Calculations on CsLiGeF$_6$ (P312, no. 149) (biaxially strained by +3% in the (0001) plane) with DFT (PBEsol) yield a calculated electronic band gap of 6.1 eV.
Calculations on In$_2$Cu (C2/c, no. 15) with DFT (PBEsol) yield a calculated electronic band gap of 0.0 eV.
Calculations on Al$_2$BiAsTe$_4$ (P2/m, no. 10) with AM05 yield a calculated electronic band gap of 0.0 eV.
Calculations on Mg3Ir2RhSn3 (P-62m) with vdW-DF-cx yield a calculated electronic band gap of 0.0 eV.
Calculations on Sc$_3$SiTe$_2$ (Immm, no. 71) with hybrid DFT (HSE06) yield a calculated electronic band gap of 0.0 eV.
Calculations on ordered Zr$_{0.5}$Ti$_{0.5}$Mn$_2$ (F$\bar{4}$3m, no. 216) with DFT (r2SCAN) (remark: doubtful) yield a calculated electronic band gap of 0.0 eV.
With M06-SX, we obtain for TeO3 (R-3c) (+1% uniaxial strain along [0001]) a calculated electronic band gap of 3.3 eV. Measurements on unstrained TeO3 (R-3c) find a band gap of 3.1 eV (reanalysis of a published diffuse reflectance spectrum).
With DFT (r2SCAN), we obtain for Ba4Se3Te (Pmmm) a calculated electronic band gap of 2.2 eV.
With DFT (PBEsol), we obtain for ordered Sc$_{0.5}$Al$_{0.25}$Ga$_{0.25}$N (C2/m, no. 12) (biaxially strained by +1.2% in the (001) plane) a calculated electronic band gap of 1.1 eV.
Calculations on SrSbAsO6 (P312) with DFT (r2SCAN) yield a calculated electronic band gap of 3.9 eV.
With r2SCAN+D3(BJ), we obtain for Zn$_4$Hf$_3$SnO$_{12}$ (P$\bar{1}$, no. 2) a calculated electronic band gap of 3.2 eV.
With DFT (r2SCAN), we obtain for BaZrSi$_2$O$_7$ (C2, no. 5) (fixed SrZrSi$_2$O$_7$ cell) a calculated electronic band gap of 5.1 eV.
With LAK, we obtain for diplatinum silicide (Pt$_2$Si) (Fm$\bar{3}$m, no. 225) a calculated electronic band gap of 0.0 eV.
Calculations on K$_2$PtTe$_2$ (Cmc2$_1$, no. 36) with hybrid DFT (HSE06) yield a calculated electronic band gap of 1.9 eV.
With LDA (VWN), we obtain for V5Ir (Cmmm) a calculated electronic band gap of 0.0 eV.
With DD-RSH-CAM, we obtain for Zn2HfO4 (Cmmm) a calculated electronic band gap of 5.3 eV.
With DD-r2SCANH, we obtain for α-magnesium sulfate a calculated electronic band gap of 10.4 eV.
With MN15, we obtain for W$_3$MoSO$_7$ (Pm, no. 6) a calculated electronic band gap of 2.7 eV.
Calculations on K2NiF4-type Ca2SiO4 (I4/mmm) (+4.5% shear strain between [001] and [100]) with hybrid DFT (HSE06) yield a calculated electronic band gap of 6.1 eV.
With DFT (PBEsol), we obtain for beta-WB (Cmcm) (+1% uniaxial strain along [001]) a calculated electronic band gap of 0.0 eV. Experiment gives unstrained WB (β, orthorhombic Bf CrB-type, Cmcm) a band gap of 0 eV (metallic, no gap).
Calculations on ScTlSe2 (P63/mmc) (on the lattice of YTlSe2) with MN15-L yield a calculated electronic band gap of 0.9 eV.
With hybrid DFT (HSE06), we obtain for Cr$_2$Ta$_2$C$_3$ (C2/m, no. 12) (biaxially strained by +1% in the (010) plane) a calculated electronic band gap of 0.0 eV.
Calculations on ordered K$_{0.5}$Na$_{0.5}$NbO$_3$ (Pm, no. 6) (biaxially strained by -1.5% in the (001) plane) with hybrid DFT (HSE06) yield a calculated electronic band gap of 3.4 eV.
With LC-ωPBE, we obtain for ordered In$_{0.75}$Ga$_{0.25}$Sb (P$\bar{4}$3m, no. 215) a calculated electronic band gap of 4.3 eV.